ZnAg2Cl4 in I-42m, tetragonal was studied in r2SCAN, where its incompressibility equals 12 GPa. Within r2SCAN, Ga3AlCaO7 in P1, triclinic (+1% strain applied along the [010] axis) is found to have an average volume per atom of 13 Å³ per atom. TiGeO4 in I-4m2, tetragonal was studied in mBEEF, where its average volume per atom equals 11 Å³ per atom. Within PBEsol, LaZr3 in Pmm2 is found to have a ΔH_f of 0.1 eV atom⁻¹. Within LDA, CsLaHgBr6 in P312 (at 1 GPa) (remark: without LO-TO splitting) is found to have a maximum zone-center phonon frequency (no LO-TO splitting) of 181 cm-1. As measured, Ba2CaWO6 (Fm-3m) has a highest zone-centre phonon of 838 cm⁻¹ (powder, Raman). Within PET-OMat-S (machine-learned potential), barium calcium tungstate in Fm-3m, cubic (remark: without LO-TO splitting) is found to have a maximum zone-center phonon frequency (no LO-TO splitting) of 800 cm-1. Experimentally, CS2 (Cmce) has a highest zone-centre phonon of 1530 cm⁻¹ (ATR infrared). Within rev-vdW-DF2, CS2 in Cmce (remark: without LO-TO splitting) is found to have a maximum zone-center phonon frequency (no LO-TO splitting) of 1523 cm-1. Within r2SCAN, SnInCaH in P3m1, trigonal is found to have a lowest zone-center optical phonon frequency (negative if imaginary) of 92.43 cm-1. When LaNi3Cu2 (P6/mmm) is measured, the formation enthalpy is -128.3 kJ/mol (298 K). LaNi3Cu2 in Cmmm was studied in r²SCAN+rVV10, where its ΔH_f equals -0.2 eV atom⁻¹. Within PBEsol, RhIrMnHf in F-43m, cubic is found to have a stiffness matrix element C12 of 188.8 GPa, a stiffness matrix element C44 of 109.8 GPa, a largest local spin magnetic moment μ_spin of 3.879 Bohr magnetons, an isotropic Poisson ratio (VRH) of 0.356, an aggregate compressional wave velocity V_P of 4.570 km/s and a shear sound speed (polycrystalline) of 2.159 km/s. Within MACE-MPA-0 (machine-learned potential), AlGa2LaSb4 in C2/m, monoclinic (remark: without LO-TO splitting) is found to have a maximum zone-center phonon frequency (no LO-TO splitting) of 188 cm-1. bromine pentafluoride in Cmc21, orthorhombic was studied in HSE06+D3(BJ) (remark: without LO-TO splitting), where its maximum zone-center phonon frequency (no LO-TO splitting) equals 713 cm-1. Within PBEsol, Au2InSb in Pm, monoclinic (+1.5% strain along the [010] axis, no transverse cell relaxation) (remark: without LO-TO splitting) is found to have a maximum zone-center phonon frequency (no LO-TO splitting) of 138 cm-1. Within PBEsol, Ti5Ir in P4/mmm is found to have an average volume per atom of 16 Å³ per atom. LiZnPO4 in I-4 was studied in HSE06, where its lattice constant a equals 4.741 Å, its cell parameter along the c axis equals 7.453 Å, its ρ equals 3.316 g/cc and its mean NN distance equals 1.667 Å. ordered Cd0.875Zn0.125Se in P3m1, trigonal was studied in Stillinger-Weber (force field), where its G_H equals 30.63 GPa, its E_VRH equals 77.54 GPa, its stiffness matrix element C11 equals 101.0 GPa, its stiffness matrix element C12 equals 36.22 GPa, its stiffness matrix element C13 equals 30.83 GPa and its stiffness matrix element C33 equals 98.81 GPa. Within PBEsol, Al2Ga2BSb5 in R3m, rhombohedral is found to have an average volume per atom of 27 Å³ per atom. CaMnBrCl5 in P1 was studied in rVV10, where its ΔH_f equals -1.6 eV atom⁻¹. Within r2SCAN, Sc3Ru2Au in P4/mmm is found to have a ΔH_f of -0.8 eV atom⁻¹. HgMg2O3 in R-3m, rhombohedral was studied in PBEsol, where its m_e* equals 0.38 m_0. Y2CdCu3 in P4mm was studied in r2SCAN, where its ρλ product along [001] equals 40.05 10⁻¹⁶ Ω m². Zn2ZrSi in P4/mmm, tetragonal was studied in PET-OMat-S (machine-learned potential), where its ΔH_f equals -0.4 eV atom⁻¹. Within vdW-DF-cx, Zn2Hg2CdSe5 in I-4m2, tetragonal ((001) in-plane biaxial strain of -1%) is found to have an average volume per atom of 26 Å³ per atom. HfLaGe in P4/nmm, tetragonal was studied in HSE06, where its average volume per atom equals 25 Å³ per atom. Experiment gives Ni (Fm-3m) an ordered moment of 0.6 μB (for Ni, reduced to saturation at 0 K). hcp nickel in P63/mmc, hexagonal was studied in HSE06 (remark: doubtful: the cell isn't fully relaxed), where its density of electronic states g(E) within roughly 0.2 eV on either side of the Fermi level equals 0.732 states/eV per atom, its spin polarization near the Fermi level equals -70.90 % and its largest local spin magnetic moment μ_spin equals 0.887 Bohr magnetons. PdNiSn4 in P4/mmm (at 6 GPa) was studied in HSE06, where its density of electronic states g(E) within roughly 0.2 eV on either side of the Fermi level equals 0.305 states/eV per atom. Ag2LaSrSi2 in P-3m1, trigonal (lattice fixed to that of SrLaAg2Ge2) was studied in LDA, where its density of electronic states g(E) within roughly 0.2 eV on either side of the Fermi level equals 0.693 states/eV per atom. Within PBEsol, Cd2Be2S3Se in R3m (remark: without LO-TO splitting) is found to have a maximum zone-center phonon frequency (no LO-TO splitting) of 611 cm-1. Within r²SCAN+rVV10, Co2MoB2 in I4/mmm, tetragonal is found to have a density of electronic states g(E) within roughly 0.2 eV on either side of the Fermi level of 0.592 states/eV per atom. Within SOGGA, Pt2PdSrO6 in Cmmm, orthorhombic ((100) in-plane biaxial strain of +4.5%, no out-of-plane cell relaxation) is found to have a density of electronic states g(E) within roughly 0.2 eV on either side of the Fermi level of 0.350 states/eV per atom, an energy difference ΔE with respect to the unstrained lattice of 55.36 meV per atom and an average in-plane stress (tensile positive) of 14.88 GPa. NbMo3CN3 in P3m1 was studied in PBEsol, where its lowest zone-center optical phonon frequency (negative if imaginary) equals 138.9 cm-1. Measurements on Ni3Ti (P63/mmc) find a volume of 11.67 Å³/atom (diffraction). gamma′-Ni3Ti was studied in TM, where its average volume per atom equals 11 Å³ per atom.